First-principles data

Al3MoC4 (R-3m), on the lattice of Ti3MoC4; HSE06 hybrid DFT; computed E$_{g}$: 0.0 eV
Ti$_{3}$Hf$_{3}$C$_{4}$ (P3m1, #156); DFT (PBEsol); N(E) within ~0.2 eV of E$_{F}$: 0.378 states/eV per atom
Nb2W3Mo4 (P-3m1); optB86b-vdW (remark: doubtful: it includes the strain energy of another functional's geometry); formation energy per atom: -0.1 eV per atom
SrMg$_{2}$Zn$_{2}$ (I4/mmm, #139); HISS; V/N: 25 Å³/atom
BC8 silicon; DFT (PBEsol) (remark: without LO-TO splitting); top zone-centre optical mode: 457 cm⁻¹; vs lab value: Si (diamond, Fd-3m): highest zone-centre phonon = 519.5 cm⁻¹ (Raman)
Lu2ZnNi2 (Immm), -4.5% uniaxial strain along [100]; r2SCAN meta-GGA; computed E$_{g}$: 0.0 eV
Ni3Se4 (R-3m); rev-vdW-DF2; formation energy per atom: -0.3 eV per atom
Cu$_{2}$MgSnS$_{2}$Se$_{2}$ (C2, #5); PET-OMAD-S (machine-learned potential); V/N: 22 Å³/atom
copper(I) phosphate (Cu$_{3}$PO$_{4}$) (P$\bar{3}$m1, #164); vdW-DF3-opt1; computed E$_{g}$: 0.4 eV
SbPTe (P4/nmm, #129); rVV10 (remark: doubtful); N(E) within ~0.2 eV of E$_{F}$: 0.609 states/eV per atom
YPt$_{4}$Ag (F$\bar{4}$3m, #216); HSE06 hybrid DFT; N(E) within ~0.2 eV of E$_{F}$: 0.504 states/eV per atom
fcc Ar (Fm-3m); HSE06+D3; V/N: 43 Å³/atom
Hg2Sn2TeSSe2 (Cm); HSE06 hybrid DFT; computed E$_{g}$: 0.0 eV
Ti3VMo4Pd4 (Amm2); DFT (PBEsol); N(E) within ~0.4 eV of E$_{F}$: 0.683 states/eV per atom; energy difference ΔE with respect to the I4mm ordered configuration: -0.048 meV atom⁻¹
HfPd9Sn2 (P4/mmm); PET-MAD-S 1.6 (machine-learned potential); V/N: 16 Å³/atom
Zr2CrAg (P4/mmm); DFT (PBEsol); formation energy per atom: 0.0 eV per atom
Sn$_{2}$Pb$_{9}$Si$_{5}$ (R3m, #160); PET-OMat-S (machine-learned potential) (remark: without LO-TO splitting); top zone-centre optical mode: 491 cm⁻¹
K$_{2}$TeO$_{2}$F$_{4}$ (I4/m, #87); DD-r²SCANH; computed direct band gap: 8.597 eV
Ca$_{2}$CuF$_{8}$ (C2/m, #12), ε$_{biax}$ = +3% in the (010) plane; r2SCAN meta-GGA; largest on-site spin moment: 0.620 Bohr magnetons; strain energy: 10.96 meV atom⁻¹; mean in-plane stress (negative in compression): 4.756 GPa
zinc orthovanadate (Zn$_{3}$V$_{2}$O$_{8}$) (R$\bar{3}$m, #166), ε$_{biax}$ = +2% in the (0001) plane; HSE06 hybrid DFT; computed E$_{g}$: 4.6 eV; vs lab value: unstrained Zn3V2O8 (Cmce): band gap = 2.96 eV (powder, UV-vis absorption edge with integrating sphere)
Zr$_{2}$V$_{2}$B$_{3}$ (C2/m, #12), ε$_{biax}$ = +2% in the (010) plane; r2SCAN meta-GGA; V/N: 14 Å³/atom
Fe7Co2Al3 (Cm); PET-OMat-S (machine-learned potential); V/N: 12 Å³/atom
HgZnS$_{2}$ (P6$_{3}$mc, #186); Stillinger-Weber (force field); elastic stiffness constant C$_{44}$: 23.27 GPa; VRH Poisson's ratio: 0.353; longitudinal wave velocity of the polycrystalline aggregate: 4.502 km/s; transverse acoustic velocity v$_{T}$ in polycrystalline form: 2.145 km/s; Θ$_{D}$ (elastic): 255.1 K
Ti$_{4}$InAs$_{3}$ (P6$_{3}$/mmc, #194), ε$_{biax}$ = +1% in the (11$\bar{2}$0) plane; r2SCAN meta-GGA; N(E) within ~0.4 eV of E$_{F}$: 0.650 states/eV per atom; strain energy: 1.784 meV atom⁻¹; mean in-plane stress (negative in compression): 1.776 GPa